{"formula": "TiCu₂Al", "sg": "No. 10", "xc": "r2SCAN meta-GGA", "volume [Å³/atom]": 13.9, "expt.": "TiCu2Al (Fm-3m): volume 13.66 Å³/atom (diffraction)"}
{"formula": "TiRu₃C₂N₂", "sg": "No. 139", "xc": "DFT (PBEsol)", "formation energy [eV/atom]": 0.20}
{"formula": "L21 NbRu₂Al", "case": "biaxial ε∥ = +0.5%, (001) plane", "xc": "MS0", "density of states within about 0.2 eV of the Fermi level [states/eV per atom]": 0.034, "energy relative to the unstrained cell [meV/atom]": 0.992, "mean in-plane stress, positive in tension [GPa]": 2.459}
{"formula": "Sn2MnTe4", "sg": "C2/m", "xc": "DFT (PBEsol)", "formation energy [eV/atom]": -0.15}
{"formula": "Pb₃MgSe₂Te₂", "sg": "No. 160", "case": "biaxial ε∥ = +2%, (10-10) plane", "xc": "r2SCAN meta-GGA", "remark": "without LO-TO splitting", "highest zone-center phonon [cm-1]": 212}
{"formula": "Zr₂CS MAX phase", "case": "under biaxial strain of +3% in the (10-10) plane, other dimensions fixed", "xc": "r2SCAN meta-GGA", "mean distance to the nearest neighbour [Å]": 2.441, "shortest distance from Zr to its first shell of neighbours [Å]": 2.336, "longest distance from Zr to its first shell of neighbours [Å]": 2.373}
{"formula": "Ru₂CoAl₃", "sg": "No. 123", "xc": "DFT (PBEsol)", "lowest optical phonon at the zone centre (negative if imaginary) [cm⁻¹]": 134.3}
{"formula": "IrPdZnGa", "sg": "No. 216", "xc": "r2SCAN+rVV10", "density of states within about 0.2 eV of the Fermi level [states/eV per atom]": 0.365, "mean Fermi velocity [10⁵ m/s]": 6.504}
{"formula": "L12 Ni₃Al", "xc": "r2SCAN+SOC", "magnetic moment [μB/atom]": 0.22, "expt.": "saturation moment per atom 0.0575 μB (L12)"}
{"formula": "Sn₂GeSe₃", "sg": "No. 156", "xc": "DFT (PBEsol)", "remark": "doubtful", "elastic Debye temperature [K]": 162.3}
{"formula": "Cs₂NaGaI₄", "sg": "No. 10", "xc": "r2SCAN meta-GGA", "volume [Å³/atom]": 45.7}
{"formula": "SrCa₂NAs", "sg": "No. 123", "case": "constrained to the SrCa₂NSb lattice", "xc": "DFT (PBEsol)", "calculated smallest direct gap [eV]": 0.244}